Simulation summary

Compound & Symmetry & System & Theory & Formation energy [eV atom⁻¹] & observed \\
\hline
CaO$_6$ & I-42d & - & r2SCAN & -0.7 & - \\
Zn(OH)$_2$·H$_2$O & Fdd2 & - & r2SCAN+rVV10 & -1.2 & - \\
Sn$_2$In$_3$Li$_3$Si & Cc & - & r2SCAN & -0.3 & - \\
TiLi$_2$SiO$_5$ & P-1 & - & r2SCAN & -2.9 & - \\
antifluorite Li$_2$S & - & - & r2SCAN+rVV10 & -1.5 & formation enthalpy = -440 kJ/mol (298 K, thermochemical tables) \\
Lu2TaC2 & P-3m1 & - & r2SCAN+rVV10 & -0.7 & - \\
CsLiAs2O6 & P1 & - & r2SCAN & -1.7 & - \\
CsBe3SeI5 & C2 & - & r2SCAN+rVV10 & -0.9 & - \\
Ti$_2$BiNaO$_6$ & P4mm & - & r2SCAN & -2.6 & - \\
CoAsTe & P2$_1$2$_1$2$_1$ & - & r2SCAN & -0.2 & - \\
K2Pt & P63/mmc & - & r2SCAN+rVV10 & 0.0 & - \\
Mn$_2$PrSi$_2$ & I4/mmm & - & r2SCAN & -0.6 & - \\
Na2CuBr4 & C2/m & - & r2SCAN & -1.2 & - \\
ordered Cs$_{0.5}$Rb$_{0.5}$PdF$_3$ & P6$_3$/mmc & - & r2SCAN+rVV10 & -2.1 & - \\
RbTi2O3N & P-1 & - & r2SCAN+rVV10 & -2.7 & - \\
SO$_3$I$_2$Cl & P-1 & - & HSE06+D3 & -0.6 & - \\
SnSr$_2$ & Pnma & - & r2SCAN & -0.8 & - \\
Na$_4$CO$_3$F$_2$ & C2 & - & r2SCAN & -2.3 & - \\
MoVRbCl$_6$ & P3m1 & - & r2SCAN+U & -1.6 & - \\
MoNbO$_2$F$_4$ & C2/m & - & r2SCAN+U & -3.0 & - \\
RhThAsN & P4/nmm & - & r2SCAN & -1.4 & - \\
Nb3CuGa2 & Cmcm & no spin & r2SCAN & -0.2 & - \\
CsNO$_2$ & P3$_1$21 & - & r2SCAN & -1.0 & CsNO2 (Pm-3m): formation enthalpy = -85 kcal/mol (298 K) \\
ThHfN3 & Cmce & - & r2SCAN & -1.5 & - \\
Au$_4$Li & I4/m & - & PBE & -0.3 & - \\
NbBr$_5$ & P-1 & - & HSE06+D3 & -0.9 & NbBr5 (phase not stated): formation enthalpy = -131.53 kcal/mol, or -0.95062 eV/atom (298 K) \\
Sr$_4$LiAs$_2$Te & I4/mcm & - & PBE & -1.0 & - \\
HfFe$_2$N$_3$ & P-3m1 & - & r2SCAN & -0.7 & - \\
Ir$_2$NiHf & Fm-3m & - & r2SCAN & -0.5 & - \\
WCrCl$_6$ & P-31m & - & r2SCAN+U+rVV10 & -1.2 & - \\
TlF3 & Pnma & - & r2SCAN+rVV10 & -2.1 & formation enthalpy = -573 kJ/mol (orthorhombic) \\
EuLaO$_2$Se & I4mm & - & r2SCAN & -3.1 & - \\